Calculated properties

rev-vdW-DF2 gives VPtS3Se in P3m1 (moments aligned ferromagnetically) a net spin moment of 0.17 Bohr magnetons per atom.

In the lab, Mn3Ge (P63/mmc) shows an ordered moment of 2.2 μB (for Mn, give or take 0.1, at 10 K, by polarised neutron diffraction, on a single crystal). DFT (PBEsol) predicts that Mn3Ge in Pm-3n (with the lattice vectors of Mo3Ge) has a density of states within about 0.2 eV of the Fermi energy of 1.287 states/eV per atom, a degree of spin polarisation around E_F of -23.63 %, an elastic stiffness c11 of 21.70 GPa, an elastic stiffness c12 of -85.58 GPa, an elastic stiffness c44 of 30.77 GPa and a maximum spin magnetic moment on a single atom of 3.180 μ_B.

rev-vdW-DF2 gives Po3P2 in R-3m a formation energy of 0.22 eV/atom.

DFT (PBEsol) predicts that Ru3RhCo6 in P3m1 (+1.5% uniaxial deformation along [1-100]) has a lattice parameter a of 2.618 Å, a lattice constant c of 20.05 Å, a theoretical density of 10.71 g/cc, an average nearest-neighbor distance ⟨d_NN⟩ of 2.470 Å, a shortest Rh nearest-neighbour distance of 2.565 Å and a longest Rh–X distance (X = first-shell neighbor) of 2.659 Å.

TASK predicts that CsBiSSe in R3m (-0.8% biaxial strain parallel to (0001)) has a directional harmonic mean hole mass ⟨1/m_h*⟩⁻¹ of 0.845 m0.

PBEsol+DMFT gives Y3RuGa3Ge2 in P-62m a max. long-lived d moment (PM state) of 0.041 μ_B, a largest instantaneous d-electron local moment of 1.462 μ_B and a QP mass enhancement of 1.036.

DFT (r2SCAN) predicts that Ba2PtPdPb4 in Amm2 has a mean atomic volume of 28.9 Å³/atom.

evGW@r2SCAN gives tetragonal potassium metaniobate ([110]–[001] shear strain: +3.6%) a calculated bandgap energy of 4.09 eV.